| compound | space group | functional | volume [Å³/atom] | lab value |
|---|---|---|---|---|
| Ru2In3Pb | Pmma | r2SCAN+SOC | 21.6 | - |
| triclinic C6H14Fe2N4O4S2 | P-1, No. 2 | HSE06+D3 | 10.9 | volume 11.21 Å³/atom (273 K, diffraction) |